Relaxed structures from a DFT study of Ag on Si's site in HfSiO4 (I41/amd)

They can include metastable forms and reference structures, such as a clean host or a free molecule. Learned potentials proposed many of the starting structures, and made any amorphous part.

A periodic cell (AgHf42O168Si41, charge -2, atomic moments summing to 0.9 μB), relaxed in r2SCAN with forces of up to 0.12 eV/Å left:
252
Lattice="-13.1625 0 5.9708 -6.5812 -13.1625 0 3.2906 3.2906 14.927" pbc="T T T"
O -4.472 -8.108 0.298
Si -3.288 -4.931 0.744
O -6.21 -10.133 0.778
O -6.596 -12.761 0.934
O -9.896 -12.752 1.828
O -3.277 -6.143 1.828
O -3.294 -3.715 1.823
Ag -7.06 -11.044 2.24
Si -6.577 -4.922 2.232
Hf -3.28 -1.633 2.249
O -7.784 -8.271 2.621
O -5.347 -8.204 2.648
O -5.369 -1.653 2.645
O -1.233 -1.616 2.681
O -11.977 -11.519 3.336
O -7.795 -4.933 3.312
O -5.364 -4.929 3.314
O -7.969 -11.895 3.701
Si -6.57 -8.239 3.712
Hf -9.869 -4.941 3.73
Hf -3.285 -4.941 3.72
Si -6.577 -1.646 3.733
Hf -9.899 -11.546 3.855
O -9.851 -7.014 4.145
O -9.865 -2.873 4.137
O -9.871 -9.442 4.164
O -3.287 -7.001 4.153
O -3.289 -2.886 4.16
O -3.41 -0.465 4.179
O -13.16 -9.441 4.814
O -6.62 -9.43 4.823
O -13.154 -7.007 4.809
O -6.59 -7.009 4.787
O -6.579 -2.865 4.808
O -6.583 -0.433 4.818
O 0.077 -0.503 4.892
Hf -6.575 -11.563 5.219
Hf -13.185 -11.516 5.235
Si -9.87 -8.224 5.235
Hf -13.161 -4.921 5.244
Hf -6.582 -4.943 5.215
Si -3.317 -1.675 5.242
Si -9.867 -1.65 5.212
O -17.604 -11.595 5.556
O -11.082 -4.942 5.633
O -8.655 -4.936 5.635
O -4.512 -4.941 5.636
O -2.072 -4.94 5.637
O -15.224 -11.512 5.661
O -11.13 -11.516 5.694
O -8.688 -11.455 5.81
O -15.215 -8.227 6.288
O -11.09 -8.218 6.31
O -8.667 -8.219 6.328
O -4.506 -8.23 6.306
O -11.078 -1.651 6.287
O -4.521 -1.681 6.335
O -8.653 -1.641 6.294
O -2.089 -1.642 6.31
Si -16.472 -11.522 6.72
Hf -13.161 -8.225 6.723
Hf -6.589 -8.246 6.705
Si -9.871 -4.928 6.716
Si -3.292 -4.939 6.708
Hf -6.595 -1.644 6.725
Hf -13.163 -1.528 6.681
Si -9.931 -11.498 6.796
O -13.169 -10.296 7.144
O -13.162 -6.158 7.134
O -6.593 -6.16 7.115
O -13.167 -3.723 7.12
O -6.597 -3.724 7.121
O -6.594 0.427 7.146
O -6.576 -10.284 7.161
O -0.007 0.41 7.168
O -16.491 -10.282 7.767
O -3.29 -6.153 7.787
O -9.875 -6.143 7.799
O -9.871 -3.713 7.795
O -3.29 -3.723 7.79
O -9.89 0.429 7.801
O -9.958 -10.282 7.871
O -3.355 0.432 7.851
Si -13.189 -11.514 8.226
Si -6.592 -11.514 8.213
Hf -16.465 -8.234 8.2
Hf -9.877 -8.214 8.229
Hf -3.293 -8.228 8.214
Si -13.163 -4.925 8.2
Si -6.594 -4.944 8.193
Hf -9.895 -1.623 8.207
Hf -3.3 -1.638 8.218
O -14.382 -8.222 8.622
O -11.948 -8.213 8.636
O -7.805 -8.223 8.632
O -5.364 -8.222 8.625
O -11.947 -1.637 8.618
O -7.81 -1.648 8.622
O -5.376 -1.65 8.633
O -1.223 -1.647 8.624
O -14.393 -11.509 9.304
O -11.966 -11.516 9.307
O -14.377 -4.942 9.287
O -11.946 -4.942 9.287
O -7.804 -4.939 9.282
O -5.372 -4.94 9.259
O 1.213 1.646 9.288
O -1.231 1.653 9.296
O -18.507 -11.505 9.514
Hf -16.577 -11.515 9.739
Hf -9.895 -11.505 9.732
Si -13.171 -8.221 9.705
Si -6.582 -8.225 9.702
Hf -9.879 -4.924 9.697
Hf -3.293 -4.923 9.669
Si -13.157 -1.637 9.7
Si -6.598 -1.643 9.703
Si -0.003 -1.641 9.696
O -16.443 -9.431 10.119
O -9.867 -9.428 10.146
O -9.869 -6.997 10.126
O -3.297 -6.998 10.107
O -9.879 -2.868 10.124
O -3.289 -2.842 10.096
O -9.87 -0.441 10.131
O -3.291 -0.417 10.131
O -13.162 -9.433 10.79
O -6.586 -9.442 10.78
O -13.169 -7.007 10.785
O -6.581 -7.003 10.774
O -13.167 -2.887 10.759
O -6.599 -2.862 10.778
O -6.588 -0.433 10.787
O -0.005 -0.426 10.776
Hf -13.189 -11.514 11.178
Si -16.451 -8.223 11.196
Si -9.864 -8.208 11.213
Si -3.296 -8.218 11.19
Hf -13.164 -4.933 11.186
Hf -6.588 -4.932 11.176
Si -9.87 -1.652 11.205
Si -3.289 -1.639 11.195
Hf -0.002 1.651 11.187
O -2.071 -4.873 11.549
O -4.518 -4.849 11.532
O -15.215 -11.515 11.646
O -11.089 -4.937 11.612
O -8.659 -4.93 11.606
O 2.073 1.601 11.571
O -4.513 1.655 11.617
O -2.078 1.654 11.618
O -17.657 -11.536 11.729
O -4.525 -8.233 12.243
O -15.237 -8.223 12.282
O -11.084 -8.209 12.285
O -8.649 -8.209 12.291
O -11.069 -1.672 12.305
O -8.648 -1.65 12.281
O -4.508 -1.639 12.268
O -2.069 -1.637 12.268
Si -3.303 -4.879 12.608
Hf -13.161 -8.225 12.687
Hf -6.562 -8.218 12.699
Si -9.871 -4.936 12.688
Hf -13.158 -1.647 12.685
Hf -6.58 -1.643 12.685
Hf 0.007 -1.639 12.679
Si -9.833 1.639 12.732
Si -3.295 1.657 12.693
O -13.15 -10.294 13.105
O -6.578 -10.298 13.098
O -13.153 -6.155 13.099
O -6.585 -6.138 13.077
O -13.156 -3.724 13.092
O -6.582 -3.715 13.098
O -6.572 0.426 13.104
O -0.001 0.433 13.091
O -3.348 -6.121 13.595
O -3.288 -3.677 13.711
O -16.412 -10.3 13.803
O -9.872 -10.289 13.77
O -9.87 -6.151 13.77
O -9.861 -3.728 13.775
O -9.823 0.419 13.809
O -3.293 0.438 13.766
Hf -9.864 -8.221 14.19
Hf -3.249 -8.239 14.186
Si -13.153 -4.937 14.172
Si -6.58 -4.936 14.171
Hf -9.866 -1.654 14.19
Hf -3.285 -1.626 14.181
Si -6.568 1.647 14.175
Si -0.002 1.646 14.178
O -14.377 -8.218 14.592
O -11.943 -8.221 14.594
O -7.8 -8.215 14.618
O -5.38 -8.187 14.581
O -11.941 -1.652 14.601
O -7.79 -1.659 14.597
O -5.359 -1.644 14.588
O -1.212 -1.635 14.586
O -14.373 -4.936 15.24
O -5.363 -4.936 15.243
O -1.226 1.645 15.247
O -7.791 -4.954 15.26
O -11.939 -4.933 15.256
O -7.779 1.645 15.257
O -5.353 1.645 15.257
O 1.205 1.633 15.256
Hf -3.26 -4.913 15.554
Si -13.161 -8.222 15.671
Si -6.57 -8.236 15.693
Hf -9.863 -4.941 15.676
Si -6.571 -1.655 15.672
Hf -9.864 1.637 15.673
Hf -3.282 1.654 15.681
O -16.453 -9.44 16.086
O -9.881 -9.438 16.091
O -9.876 -7.009 16.093
O -9.863 -2.875 16.09
O -3.284 -2.827 16.066
O -9.87 -0.45 16.087
O -3.29 -0.409 16.087
O -13.159 -9.445 16.739
O -13.16 -7 16.741
O -13.161 -2.858 16.741
O -6.569 -2.873 16.75
O -6.57 -0.439 16.749
O -6.537 -7.022 16.784
Si -9.885 -8.226 17.176
Hf -13.157 -4.931 17.154
Hf -6.567 -4.949 17.168
Si -9.866 -1.659 17.171
Hf -6.571 1.641 17.154
O -8.647 1.592 17.537
O -11.076 -4.938 17.575
O -8.645 -4.942 17.581
O -4.501 1.646 17.578
O -15.221 -8.219 18.206
O -11.106 -8.223 18.247
O -11.088 -1.654 18.241
O -8.645 -1.66 18.241
Si -9.866 1.6 18.615
Hf -13.168 -8.232 18.658
Si -9.863 -4.934 18.661
O -13.128 -3.708 19.038
O -6.562 2.841 19.04
O -13.167 -6.138 19.062
O -9.854 2.844 19.616
O -9.871 0.401 19.702
Si -13.135 -4.912 20.131
O -11.95 -1.648 20.556

A periodic cell (AgHf42O168Si41, atomic moments summing to 0.9 μB), relaxed in r2SCAN:
252
Lattice="-13.1625 0 5.9708 -6.5812 -13.1625 0 3.2906 3.2906 14.927" pbc="T T T"
O -4.478 -8.146 0.307
Si -3.284 -4.936 0.745
O -6.238 -10.188 0.8
O -6.658 -12.711 0.945
O -9.865 -12.751 1.829
O -3.279 -6.15 1.826
O -3.285 -3.721 1.827
Ag -6.935 -11.166 2.239
Si -6.574 -4.917 2.24
Hf -3.289 -1.65 2.25
O -7.757 -8.358 2.616
O -5.347 -8.231 2.647
O -5.366 -1.65 2.651
O -1.215 -1.613 2.673
O -11.964 -11.516 3.318
O -7.793 -4.932 3.316
O -5.359 -4.929 3.316
O -5.393 -11.445 3.532
O -7.911 -11.869 3.678
Si -6.56 -8.254 3.73
Hf -9.865 -4.942 3.734
Hf -3.282 -4.944 3.728
Si -6.579 -1.647 3.734
Hf -9.935 -11.55 3.811
O -9.834 -7.032 4.134
O -3.287 -7.014 4.141
O -9.868 -2.874 4.148
O -9.868 -9.461 4.159
O -3.281 -2.877 4.152
O -3.372 -0.455 4.169
O -13.157 -9.452 4.812
O -6.617 -9.453 4.832
O -13.149 -7.017 4.805
O -6.593 -7.018 4.785
O -6.582 -2.865 4.811
O -6.581 -0.431 4.816
O 0.077 -0.483 4.893
Hf -13.191 -11.521 5.235
Si -9.863 -8.238 5.231
Hf -13.159 -4.944 5.225
Hf -6.578 -4.941 5.218
Si -3.302 -1.669 5.24
Si -9.871 -1.65 5.22
Hf -6.597 -11.561 5.313
O -17.626 -11.594 5.555
O -11.083 -4.949 5.635
O -8.654 -4.943 5.635
O -4.507 -4.941 5.632
O -2.069 -4.941 5.632
O -15.23 -11.52 5.655
O -11.122 -11.522 5.667
O -8.687 -11.491 5.759
O -15.219 -8.236 6.294
O -11.086 -8.224 6.303
O -8.658 -8.233 6.322
O -4.509 -8.237 6.292
O -4.513 -1.674 6.324
O -11.09 -1.647 6.297
O -8.66 -1.638 6.307
O -2.076 -1.641 6.309
Si -16.478 -11.527 6.704
Hf -13.154 -8.23 6.717
Hf -6.585 -8.238 6.715
Si -9.87 -4.938 6.717
Si -3.287 -4.939 6.707
Hf -6.586 -1.651 6.722
Hf -13.164 -1.643 6.723
Si -9.927 -11.511 6.776
O -13.164 -10.302 7.138
O -13.159 -6.156 7.126
O -6.586 -6.16 7.115
O -13.16 -3.722 7.135
O -6.591 -3.726 7.122
O -6.589 0.425 7.14
O -6.578 -10.3 7.168
O 0.002 0.416 7.179
O -16.496 -10.301 7.775
O -9.932 -10.293 7.845
O -9.87 -6.15 7.8
O -3.289 -6.156 7.782
O -9.875 -3.717 7.792
O -3.285 -3.724 7.79
O -9.911 0.437 7.807
O -3.342 0.427 7.837
Si -13.171 -11.519 8.217
Hf -16.447 -8.228 8.198
Hf -9.87 -8.22 8.224
Hf -3.289 -8.231 8.196
Si -13.159 -4.942 8.209
Si -6.586 -4.944 8.197
Hf -9.879 -1.641 8.209
Hf -3.292 -1.645 8.219
Si -0.004 1.645 8.243
O -14.376 -8.231 8.619
O -11.944 -8.222 8.626
O -7.797 -8.227 8.627
O -5.363 -8.226 8.618
O -5.371 -1.651 8.627
O -11.956 -1.618 8.613
O -7.804 -1.645 8.624
O -1.214 -1.649 8.626
O -14.393 -11.515 9.288
O -11.963 -11.518 9.307
O -14.375 -4.949 9.287
O -11.941 -4.947 9.288
O -7.799 -4.939 9.282
O -5.366 -4.941 9.268
O -1.226 1.648 9.31
O 1.219 1.644 9.309
Hf -16.465 -11.517 9.7
Hf -9.883 -11.511 9.728
Si -13.163 -8.23 9.702
Si -6.577 -8.228 9.702
Hf -9.871 -4.933 9.702
Hf -3.286 -4.927 9.673
Si -13.154 -1.636 9.719
Si -6.587 -1.644 9.704
Si 0.004 -1.643 9.702
O -16.435 -9.446 10.107
O -9.865 -9.435 10.136
O -9.865 -7.005 10.123
O -3.292 -7 10.093
O -9.879 -2.859 10.112
O -3.287 -2.848 10.102
O -9.872 -0.43 10.122
O -3.288 -0.42 10.126
O -13.161 -9.445 10.784
O -6.582 -9.442 10.786
O -13.162 -7.015 10.781
O -6.579 -7.008 10.777
O -13.16 -2.884 10.767
O -6.588 -2.861 10.781
O -6.584 -0.429 10.783
O 0.004 -0.428 10.784
Si -16.449 -8.233 11.188
Si -9.864 -8.217 11.207
Si -3.294 -8.223 11.16
Hf -13.158 -4.941 11.191
Hf -6.581 -4.934 11.181
Si -9.868 -1.648 11.2
Si -3.285 -1.64 11.194
Hf -6.585 1.644 11.197
Hf 0.004 1.647 11.206
O -17.664 -11.534 11.644
O -15.229 -11.521 11.607
O -11.083 -4.936 11.61
O -8.651 -4.93 11.604
O -4.508 -4.875 11.558
O -2.064 -4.886 11.566
O 2.081 1.628 11.606
O -4.506 1.652 11.618
O -2.071 1.654 11.622
O -4.511 -8.23 12.235
O -15.237 -8.23 12.272
O -11.082 -8.219 12.282
O -8.648 -8.217 12.289
O -11.069 -1.671 12.296
O -8.646 -1.647 12.274
O -4.502 -1.639 12.272
O -2.068 -1.638 12.272
Si -3.289 -4.88 12.627
Hf -13.159 -8.23 12.686
Hf -6.571 -8.219 12.688
Si -9.864 -4.936 12.686
Hf -13.151 -1.662 12.696
Hf -6.577 -1.646 12.688
Hf 0.01 -1.643 12.683
Si -9.852 1.637 12.697
Si -3.288 1.658 12.695
O -13.158 -10.304 13.103
O -6.571 -10.296 13.112
O -13.152 -6.16 13.096
O -6.572 -6.146 13.083
O -13.152 -3.728 13.094
O -6.577 -3.718 13.102
O -6.577 0.426 13.102
O 0.005 0.432 13.102
O -3.313 -6.121 13.644
O -3.28 -3.684 13.737
O -16.438 -10.307 13.771
O -9.867 -10.291 13.774
O -9.861 -6.152 13.768
O -9.851 -3.728 13.775
O -9.852 0.422 13.778
O -3.288 0.44 13.77
Hf -3.254 -8.212 14.092
Hf -9.868 -8.222 14.188
Si -13.151 -4.944 14.173
Si -6.566 -4.941 14.173
Hf -9.863 -1.653 14.185
Hf -3.283 -1.616 14.176
Si -6.575 1.642 14.182
Si 0.006 1.644 14.187
O -14.376 -8.228 14.586
O -11.942 -8.227 14.591
O -7.791 -8.211 14.62
O -5.356 -8.189 14.571
O -11.937 -1.654 14.6
O -7.787 -1.658 14.597
O -5.353 -1.643 14.593
O -1.21 -1.642 14.591
O -14.369 -4.939 15.244
O -5.343 -4.935 15.245
O -7.772 -4.971 15.271
O -11.935 -4.938 15.255
O -7.79 1.638 15.262
O -5.358 1.64 15.26
O -1.214 1.646 15.262
O 1.219 1.625 15.268
Hf -3.255 -4.872 15.594
Si -13.161 -8.228 15.667
Si -6.554 -8.246 15.675
Hf -9.861 -4.941 15.671
Si -6.568 -1.655 15.673
Hf -9.865 1.638 15.674
Hf -3.285 1.653 15.679
O -16.452 -9.446 16.066
O -9.879 -9.442 16.091
O -9.875 -7.01 16.089
O -9.855 -2.874 16.09
O -3.287 -2.84 16.086
O -9.864 -0.44 16.087
O -3.285 -0.415 16.086
O -13.158 -9.448 16.743
O -13.158 -7.009 16.743
O -13.154 -2.86 16.749
O -6.556 -2.879 16.749
O -6.445 -7.049 16.788
O -6.573 -0.442 16.756
Si -9.886 -8.226 17.167
Hf -13.151 -4.935 17.152
Hf -6.566 -4.948 17.166
Si -9.862 -1.654 17.166
Hf -6.574 1.639 17.162
O -8.634 -4.959 17.582
O -11.07 -4.943 17.572
O -8.649 1.623 17.57
O -4.503 1.643 17.578
O -15.229 -8.228 18.195
O -11.098 -8.228 18.248
O -8.644 -1.659 18.244
O -11.078 -1.649 18.245
Hf -13.16 -8.238 18.646
Si -9.858 -4.947 18.657
Si -9.864 1.621 18.652
O -13.129 -3.715 19.049
O -13.164 -6.151 19.064
O -6.563 2.843 19.05
O -9.865 0.415 19.742
O -9.858 2.853 19.703
Si -13.137 -4.925 20.133
O -11.94 -1.648 20.562

A periodic cell (AgHf42O168Si41, atomic moments summing to 0.9 μB), relaxed in r2SCAN:
252
Lattice="-13.1625 0 5.9708 -6.5812 -13.1625 0 3.2906 3.2906 14.927" pbc="T T T"
O -4.509 -8.223 0.329
Si -3.281 -4.931 0.747
O -6.65 -10.323 0.948
O -3.289 -6.147 1.828
O -3.265 -3.708 1.823
O -9.737 -12.697 1.86
Ag -6.944 -11.873 2.238
Si -6.574 -4.93 2.24
Hf -3.276 -1.637 2.24
O -5.376 -8.249 2.642
O -1.176 -1.516 2.618
O -7.798 -8.258 2.673
O -5.345 -1.625 2.654
O -11.966 -11.518 3.316
O -7.791 -4.926 3.317
O -5.354 -4.921 3.315
O -7.917 -11.167 3.676
Si -6.574 -8.233 3.748
Hf -9.865 -4.934 3.726
Hf -3.286 -4.933 3.734
Si -6.568 -1.637 3.73
Hf -9.94 -11.484 3.813
O -3.299 -7.008 4.142
O -9.84 -2.863 4.121
O -3.254 -2.841 4.134
O -9.957 -9.417 4.171
O -9.865 -6.997 4.154
O -3.289 -0.412 4.159
O -13.166 -9.451 4.813
O -13.164 -7.024 4.811
O -6.58 -6.985 4.796
O -6.568 -2.855 4.805
O -6.577 -0.422 4.811
O -0.036 -0.419 4.831
O -6.509 -9.387 4.891
Hf -13.194 -11.519 5.234
Si -9.886 -8.204 5.243
Hf -13.156 -4.97 5.218
Hf -6.579 -4.928 5.222
Si -9.846 -1.655 5.207
Si -3.282 -1.634 5.231
Hf -6.603 -11.472 5.309
O -17.627 -11.443 5.556
O -11.086 -4.936 5.638
O -8.652 -4.926 5.637
O -4.501 -4.92 5.631
O -2.071 -4.928 5.633
O -15.231 -11.516 5.656
O -11.126 -11.51 5.669
O -8.691 -11.538 5.76
O -15.243 -8.235 6.308
O -11.097 -8.202 6.327
O -8.661 -8.228 6.312
O -4.494 -8.204 6.321
O -11.059 -1.727 6.279
O -8.639 -1.636 6.295
O -4.505 -1.645 6.302
O -2.077 -1.638 6.321
Hf -13.125 -1.714 6.64
Si -16.48 -11.508 6.704
Hf -13.168 -8.237 6.725
Hf -6.576 -8.207 6.725
Si -9.868 -4.933 6.717
Si -3.287 -4.928 6.713
Hf -6.574 -1.644 6.718
O -19.402 -12.849 6.773
Si -9.931 -11.517 6.778
O -13.171 -10.303 7.142
O -13.165 -6.171 7.132
O -6.578 -6.141 7.126
O -13.161 -3.745 7.133
O -6.578 -3.712 7.13
O -6.584 0.427 7.139
O -6.59 -10.286 7.174
O -0.003 0.428 7.163
O -16.493 -10.308 7.806
O -9.928 -10.293 7.842
O -9.869 -6.148 7.8
O -3.284 -6.145 7.789
O -9.862 -3.721 7.802
O -3.29 -3.715 7.797
O -9.915 0.43 7.776
O -3.355 0.426 7.846
Si -13.173 -11.52 8.22
Hf -16.462 -8.229 8.209
Hf -9.877 -8.219 8.228
Hf -3.289 -8.223 8.199
Si -13.158 -4.958 8.213
Si -6.578 -4.928 8.21
Hf -9.866 -1.645 8.2
Hf -3.291 -1.646 8.223
Si -0.012 1.647 8.236
O -14.387 -8.232 8.628
O -11.952 -8.226 8.634
O -7.801 -8.216 8.63
O -5.366 -8.215 8.627
O -11.928 -1.644 8.619
O -7.796 -1.645 8.621
O -5.365 -1.65 8.626
O -1.216 -1.645 8.627
O -14.395 -11.522 9.288
O -11.965 -11.515 9.31
O -14.376 -4.945 9.289
O -11.942 -4.947 9.29
O -7.793 -4.933 9.29
O -5.362 -4.933 9.287
O -1.232 1.643 9.307
O 1.213 1.646 9.295
O -18.559 -11.587 9.497
Hf -16.468 -11.518 9.698
Si -13.17 -8.227 9.708
Si -6.583 -8.222 9.706
Hf -9.865 -4.931 9.703
Hf -3.287 -4.932 9.694
Si -13.141 -1.62 9.702
Si -6.583 -1.646 9.704
Si 0.003 -1.646 9.703
Hf -3.305 1.648 9.733
O -16.459 -9.442 10.119
O -9.867 -9.438 10.137
O -9.868 -7.005 10.124
O -3.289 -7.007 10.093
O -9.869 -2.861 10.115
O -3.288 -2.859 10.116
O -9.856 -0.429 10.108
O -3.288 -0.428 10.134
O -13.166 -9.442 10.788
O -6.585 -9.443 10.781
O -13.167 -7.008 10.785
O -6.584 -7.008 10.787
O -13.174 -2.856 10.757
O -6.582 -2.863 10.783
O -6.581 -0.431 10.784
O -0.002 -0.431 10.785
Si -16.454 -8.223 11.196
Si -9.865 -8.218 11.207
Si -3.296 -8.23 11.16
Hf -13.158 -4.933 11.193
Hf -6.577 -4.936 11.197
Si -9.869 -1.642 11.191
Si -3.287 -1.648 11.204
Hf -6.586 1.644 11.198
Hf -0.002 1.643 11.195
O -17.669 -11.508 11.638
O -15.232 -11.52 11.604
O -11.085 -4.932 11.607
O -8.65 -4.937 11.609
O -4.503 -4.921 11.599
O -2.071 -4.918 11.596
O -4.507 1.646 11.621
O -2.074 1.645 11.62
O -4.512 -8.222 12.236
O -15.232 -8.224 12.269
O -11.084 -8.219 12.283
O -8.65 -8.22 12.29
O -2.071 -1.651 12.283
O -11.091 -1.637 12.265
O -8.656 -1.645 12.275
O -4.504 -1.649 12.281
Hf -13.16 -8.223 12.688
Hf -6.572 -8.23 12.69
Si -9.868 -4.936 12.686
Si -3.286 -4.916 12.678
Hf -13.166 -1.635 12.687
Hf -6.58 -1.648 12.687
Hf 0.004 -1.647 12.687
Si -9.856 1.646 12.69
Si -3.288 1.647 12.698
O -13.154 -10.3 13.099
O -6.573 -10.306 13.089
O -6.571 -6.156 13.111
O -13.159 -6.146 13.097
O -13.161 -3.713 13.09
O -6.578 -3.723 13.099
O -6.575 0.426 13.098
O 0.002 0.426 13.107
O -3.28 -6.147 13.73
O -16.439 -10.301 13.765
O -9.865 -10.298 13.775
O -9.867 -6.151 13.767
O -9.87 -3.719 13.762
O -3.288 -3.713 13.771
O -9.859 0.428 13.768
O -3.28 0.431 13.777
Hf -3.254 -8.242 14.093
Hf -9.869 -8.223 14.186
Si -13.159 -4.928 14.174
Si -6.577 -4.934 14.185
Hf -9.87 -1.651 14.176
Hf -3.286 -1.646 14.186
Si -6.571 1.645 14.175
Si 0.015 1.649 14.178
O -5.356 -8.262 14.574
O -14.376 -8.225 14.585
O -11.942 -8.226 14.591
O -7.791 -8.24 14.62
O -7.793 -1.655 14.589
O -11.944 -1.648 14.592
O -5.36 -1.647 14.593
O -1.21 -1.637 14.599
O -7.787 1.643 15.249
O 1.238 1.642 15.249
O -14.376 -4.927 15.252
O -11.943 -4.928 15.254
O -7.796 -4.934 15.261
O -5.364 -4.919 15.267
O -5.354 1.643 15.256
O -1.192 1.677 15.273
Si -13.162 -8.226 15.666
Si -6.555 -8.208 15.675
Hf -9.869 -4.936 15.669
Hf -3.294 -4.941 15.678
Si -6.577 -1.651 15.669
Hf -9.867 1.632 15.654
Hf -3.282 1.648 15.674
O -16.456 -9.455 16.068
O -9.875 -9.441 16.089
O -9.88 -7.009 16.087
O -9.869 -2.871 16.079
O -3.289 -2.86 16.092
O -9.867 -0.447 16.073
O -3.279 -0.423 16.088
O -13.159 -9.445 16.742
O -13.16 -7.007 16.742
O -6.575 -0.432 16.743
O -6.578 -6.995 16.757
O -13.158 -2.861 16.753
O -6.575 -2.863 16.755
Si -9.888 -8.224 17.164
Hf -13.159 -4.932 17.159
Hf -6.581 -4.934 17.176
Si -9.867 -1.658 17.159
Hf -6.57 1.643 17.151
O -11.089 1.582 17.541
O -8.645 1.592 17.539
O -11.087 -4.938 17.575
O -8.659 -4.935 17.575
O -4.49 1.651 17.572
O -15.231 -8.226 18.195
O -11.1 -8.226 18.247
O -11.083 -1.66 18.241
O -8.65 -1.661 18.239
Hf -13.162 -8.217 18.647
Si -9.868 1.587 18.604
Si -9.873 -4.948 18.656
O -13.147 -6.137 19.052
O -13.16 -3.713 19.074
O -6.583 2.861 19.064
O -9.89 2.829 19.619
O -9.86 0.39 19.711
Si -13.164 -4.934 20.148
O -11.938 -1.649 20.563

A periodic cell (AgHf16O64Si15, charge +1), relaxed in HSE06 with forces of up to 0.30 eV/Å left:
96
Lattice="6.5812 -6.5812 5.9708 6.5812 6.5812 5.9708 -6.5812 -6.5812 5.9708" pbc="T T T"
O -1.208 -1.666 2.647
O 1.182 -1.599 2.619
Si -0.002 -1.642 3.739
Hf 3.388 1.596 3.839
O 3.285 -2.884 4.131
O 3.293 -0.474 4.142
O 0.011 -2.884 4.781
O 0.013 -0.494 4.873
Hf 0.015 -4.937 5.215
Si 3.26 -1.676 5.215
O 4.505 -5.053 5.565
O -2.112 -4.936 5.638
O 2.095 -4.926 5.637
O -4.59 -4.988 5.697
O 4.572 1.617 5.679
O 2.133 1.604 5.807
O 2.073 -1.691 6.324
O 4.48 -1.594 6.259
Hf 6.535 -1.562 6.56
Si -3.319 -4.974 6.72
Si 3.335 -4.964 6.694
O 6.316 -3.567 6.671
Hf 0.002 -1.649 6.736
Si 3.379 1.624 6.79
Hf 6.568 4.801 6.75
O 0.002 -6.128 7.075
O -0.003 -3.708 7.12
O 6.632 0.437 7.129
O 6.59 2.832 7.133
O -3.287 -6.17 7.801
O 3.279 -6.165 7.781
O -3.381 -3.751 7.799
O 3.38 -3.752 7.775
O 3.393 2.852 7.837
O 3.381 0.415 7.857
Ag 7.275 -4.194 8.149
Hf -3.288 -8.234 8.189
Hf 3.281 -8.234 8.201
O 5.974 -5.631 8.209
Si 0.018 -4.931 8.171
Hf 3.292 -1.664 8.211
Si 6.593 1.618 8.222
O -1.221 -8.128 8.531
O 1.215 -8.118 8.524
O 7.769 -1.92 8.585
O 5.365 -1.623 8.576
O -1.205 -1.582 8.673
O 1.208 -1.586 8.674
O 1.227 -4.924 9.25
O -1.17 -4.923 9.266
O 5.391 1.624 9.301
O 7.806 1.64 9.282
O 5.355 -5.246 9.395
Si 0 -8.111 9.572
Hf 3.267 -4.963 9.683
O 7.983 -5.05 9.655
Si 6.547 -1.699 9.667
Hf 3.314 1.623 9.717
Hf 9.861 1.62 9.681
Si 0.005 -1.563 9.764
O 3.257 -9.461 10.127
O 3.264 -7.043 10.113
O 3.281 -2.875 10.095
O 9.956 -2.885 10.124
O 9.811 -0.471 10.081
O 3.269 -0.445 10.136
O 0.017 -9.364 10.544
O -0.002 -6.951 10.709
O 6.5 -2.912 10.735
O 6.633 -0.466 10.717
O 0 -2.828 10.793
O -0.001 -0.389 10.929
Hf -0.04 -11.372 11.017
Si 3.278 -8.246 11.196
Hf 6.648 -4.997 11.243
Hf 0.045 -4.907 11.159
Si 3.267 -1.671 11.185
Si 9.886 -1.667 11.182
O 2.086 -4.933 11.594
O 4.512 -4.945 11.578
O 4.488 -1.663 12.241
O 8.668 -1.708 12.238
O 4.49 -8.266 12.287
O 2.06 -8.223 12.261
O 2.055 -1.67 12.274
O 11.096 -1.62 12.272
Hf 6.577 -1.641 12.614
Si 3.312 -4.946 12.664
O 6.583 -6.152 13.107
O 6.597 -3.699 13.087
O 3.282 -6.165 13.741
O 3.292 -3.738 13.746
Si 6.605 -4.915 14.136
Hf 3.321 -8.236 14.179
O 5.373 -4.924 15.192
O 7.813 -4.928 15.214
